First-principles data

crystal; symmetry; theory; remark; result; observed
Hg2CdTe2Se; Cmc21; HSE06+D3; -; "calculated minimum direct band gap 0.56 eV; calculated band gap with SOC 0.33 eV; mass density 7.44 g cm⁻³; energy relative to competing phases 35 meV/atom"; -
PtTiO4; #65; hybrid DFT (HSE06); -; "calculated minimum direct band gap 1.33 eV; mass density 8.07 g cm⁻³; energy relative to competing phases 15 meV/atom"; -
tetragonal dysprosium niobate; -; hybrid DFT (HSE06); 4f levels left out; calculated minimum direct band gap 5.62 eV; DyNbO4 (C2/c): optical gap = 4.93 eV (from a fit with excitons, not a Tauc plot, at room temperature, by diffuse reflectance, on a powder)
InGa2AlO6; #2; hybrid DFT (HSE06); -; "calculated minimum direct band gap 4.17 eV; mass density 5.66 g cm⁻³; energy relative to competing phases 40 meV/atom"; -
Rb2AgAu3I8; #15; hybrid DFT (HSE06); -; "calculated minimum direct band gap 1.15 eV; calculated band gap with SOC 1.11 eV"; -
6H hexagonal perovskite Ba3Fe2WO9; -; hybrid DFT (HSE06); -; calculated minimum direct band gap 2.88 eV; -
chalcopyrite copper aluminum sulfide; -; hybrid DFT (HSE06); -; "calculated minimum direct band gap 3.15 eV; mass density 3.44 g cm⁻³; energy relative to competing phases -89 meV/atom"; band gap = 3.5 eV (chalcopyrite, direct), density = 3.47 g/cm³ (chalcopyrite)
Zn2BeO3; Cmc21; DFT (r2SCAN); -; calculated minimum direct band gap 2.68 eV; -
monoclinic gallium sesquisulfide; -; r2SCANh; -; "calculated minimum direct band gap 3.00 eV; mass density 3.57 g cm⁻³; energy relative to competing phases -33 meV/atom"; band gap = 3.4 eV, density = 3.7 g/cm³
NdCuS2; #14; hybrid DFT (HSE06); 4f levels left out; "calculated minimum direct band gap 2.05 eV; calculated band gap with SOC 2.04 eV"; -
Tb(SeO3)I; #62; hybrid DFT (HSE06); 4f levels left out; calculated minimum direct band gap 4.53 eV; -
Sr3Ga4O9; #2; hybrid DFT (HSE06); -; "calculated minimum direct band gap 4.70 eV; calculated band gap with SOC 4.64 eV"; -
Cu2ZnSiTe2Se2; #5; hybrid DFT (HSE06); -; calculated minimum direct band gap 1.40 eV; -
SrGeO2(OH)2; #9; hybrid DFT (HSE06); -; "calculated minimum direct band gap 5.84 eV; calculated band gap with SOC 5.79 eV; mass density 4.01 g cm⁻³; energy relative to competing phases -5 meV/atom"; -
TiGeO4; Cmmm; r2SCANh; -; "calculated minimum direct band gap 2.64 eV; mass density 5.22 g cm⁻³; energy relative to competing phases 18 meV/atom"; -
Ba3TiO5; #140; hybrid DFT (HSE06); -; calculated minimum direct band gap 4.17 eV; -
monoclinic lanthanum orthophosphate; -; hybrid DFT (HSE06); -; "calculated minimum direct band gap 7.62 eV; calculated band gap with SOC 7.50 eV"; band gap = 8.7 eV, optical gap = 8.0 eV (host exciton creation energy near 10 K)
Rb2SiSb2; Ibam; r2SCANh; -; "calculated minimum direct band gap 1.50 eV; calculated band gap with SOC 1.30 eV; mass density 3.74 g cm⁻³; energy relative to competing phases 39 meV/atom"; -
Cd3ZnSe4; I-42m; hybrid DFT (HSE06); -; "calculated minimum direct band gap 1.69 eV; calculated band gap with SOC 1.55 eV"; -
Ag2CdGeTe4; #82; HSE06+D3; -; "calculated minimum direct band gap 0.96 eV; mass density 6.17 g cm⁻³; energy relative to competing phases 27 meV/atom"; -
Sr2Fe2O5; #69; hybrid DFT (HSE06); -; "calculated minimum direct band gap 3.32 eV; mass density 4.97 g cm⁻³; energy relative to competing phases 26 meV/atom"; Sr2Fe2O5 (Ima2): band gap = 2.0 eV (film, optical transmission edge)
BiSbTe3; #160; hybrid DFT (HSE06); -; "calculated minimum direct band gap 0.64 eV; calculated band gap with SOC 0.06 eV"; -
InVTe2O8; #14; r2SCAN+U+rVV10; -; calculated minimum direct band gap 3.12 eV; -
Cu2Ga2Te3S; #5; hybrid DFT (HSE06); -; "calculated minimum direct band gap 1.46 eV; calculated band gap with SOC 1.31 eV"; -
B-type yttria; -; hybrid DFT (HSE06); -; "calculated minimum direct band gap 5.84 eV; mass density 5.49 g cm⁻³; energy relative to competing phases 48 meV/atom"; "density = 5.41 g/cm³ (monoclinic, theoretical (X-ray) density); Y2O3 (Ia-3): band gap = 5.6 eV (approximate)"
CdInSbTe; #31; hybrid DFT (HSE06); -; "calculated minimum direct band gap 0.86 eV; calculated band gap with SOC 0.64 eV"; -
double perovskite strontium yttrium tantalate; -; hybrid DFT (HSE06); -; calculated minimum direct band gap 5.56 eV; optical gap = 4.7 eV (at room temperature, from the onset of optical absorption)
ZrSi2O6; #15; hybrid DFT (HSE06); -; calculated minimum direct band gap 6.91 eV; -
ZnBeSe2; #33; hybrid DFT (HSE06); -; calculated minimum direct band gap 3.68 eV; -
Yb(NO3)3; #14; hybrid DFT (HSE06); -; calculated minimum direct band gap 3.99 eV; -
Mg2In2Se5; #164; hybrid DFT (HSE06); -; "calculated minimum direct band gap 1.45 eV; calculated band gap with SOC 1.31 eV"; -
BaHoAgS3; #12; HSE06+D3; 4f levels left out; calculated minimum direct band gap 1.74 eV; -